Within MACE-MPA-0 (machine-learned potential), Ag₆AsPO₈ (P23) (at 8 GPa) is found to have a volume of 13.6 Å³ per atom.
Co6PAs3 (Cmc21) was studied in PBE, where its volume equals 12.3 Å³ per atom.
Within GFN1-xTB (tight binding), ordered PbSe₀.₅Te₀.₅ (P4mm) (-0.5% uniaxial strain along [001]) is found to have a volume of 28.8 Å³ per atom.
yttrium barium copper oxide (YBa₂Cu₃O₇) (Pmmm) (-1.5% biaxial strain in the (010) plane) was studied in SevenNet-0 (machine-learned potential), where its volume equals 13.5 Å³ per atom. When unstrained YBa2Cu3O7 (Pmmm) is measured, the volume is 13.33 Å³/atom (diffraction).
Within MACE-MPA-0 (machine-learned potential), hafnium vanadium aluminum carbide (HfVAlC) (P-3m1) (P-3m1 order with 0% unlike pairs) is found to have a volume of 14.3 Å³ per atom.
ordered Cd₀.₄Hg₀.₄Zn₀.₂Se (Imm2) was studied in PET-OMat-S (machine-learned potential), where its volume equals 28.9 Å³ per atom.
TiTa2V5C4 (P3m1) (-3% biaxial strain in the (0001) plane) was studied in PBE, where its volume equals 11.5 Å³ per atom.
Within EAM (force field), the Pt-Cu compound PtCu (I4₁/amd) is found to have a volume of 12.8 Å³ per atom.
Within PET-MAD-S 1.6 (machine-learned potential), lithium silver palladium hydride (LiAg₃Pd₂H₄) (Amm2) is found to have a volume of 11.2 Å³ per atom.
lithium iridium iron oxide (Li₂IrFeO₄) (R-3m) (at 6 GPa) was studied in PBE (remark: doubtful: the run may have ended in a false, metastable or unconverged electronic or spin state), where its volume equals 9.0 Å³ per atom.
Within Stillinger-Weber (force field), Cd₃SSe₂ (I-4m2) is found to have a volume of 26.7 Å³ per atom.
Within PBE, the Ru-Mo compound Ru₁₁Mo (Pmm2) (+1% uniaxial strain along [100]) is found to have a volume of 14.0 Å³ per atom.
Al₂B₂N₃Sb (Amm2) (at 8 GPa) was studied in LDA, where its volume equals 12.5 Å³ per atom.
ordered Nb₀.₅Ta₀.₅Al₅ (P312) was studied in PBE, where its volume equals 16.3 Å³ per atom.
CdZnO2 (P3m1) (+0.75% biaxial strain in the (0001) plane) was studied in PBE, where its volume equals 14.6 Å³ per atom.
Within PET-MAD-S 1.6 (machine-learned potential), niobium vanadium carbide (Nb₄VC₅) (R-3m) is found to have a volume of 10.9 Å³ per atom.